Compound, Space group, Case, Functional, Remark, Result, measured
Hf3Si2, P4/mbm, -1% biaxial strain in the (001) plane, PBEsol, without LO-TO splitting, highest zone-center phonon frequency 435 cm-1, -
Sr2AgCd, Amm2, on the lattice of Sr2AgZn, MN15-L, -, density of states within about 0.2 eV of the Fermi level 0.727 states/eV per atom; mean Fermi velocity 3.929 10⁵ m/s, -
AuAg, "P-6m2, No. 187", -, WC, -, density of states within about 0.2 eV of the Fermi level 0.302 states/eV per atom; mean Fermi velocity 12.35 10⁵ m/s, -
Cu2GeSTe2, "Imm2, No. 44", -, PET-OMat-S (machine-learned potential), -, volume 24.4 Å³/atom, -
Mg2Cu6B, Fm-3m, -, r2SCAN, -, electron-phonon coupling constant λ 0.871; electrons' mean free path at 300 K 4.711 nm, -
TiMoSi4C6, "Pmm2, No. 25", -, r2SCAN, without LO-TO splitting, highest zone-center phonon frequency 877 cm-1, -
BeCdPb2P4, I-4, -, PET-OMAD-S (machine-learned potential), -, lowest optical phonon at the zone centre (negative if imaginary) 58.92 cm⁻¹; mean lattice thermal conductivity at 300 K 7.297 W/(m K); lattice thermal conductivity across the c axis at 300 K 7.316 W/(m K); lattice thermal conductivity along the c axis at 300 K 7.258 W/(m K); mean lattice thermal conductivity at 300 K with a single isotope of each element 7.380 W/(m K), -
rhombohedral perovskite potassium niobate, -, uniaxial [1-100] strain of +0.5%, PET-OMAD-S+D3(BJ) (machine-learned potential), "doubtful: the cells may differ in a second way, such as a distortion that only some of them made, so their differences needn't come from the stated change; without LO-TO splitting", highest zone-center phonon frequency 556 cm-1, unstrained KNbO3 (R3m): highest zone-centre phonon 600 cm⁻¹ (A1(TO) frequency)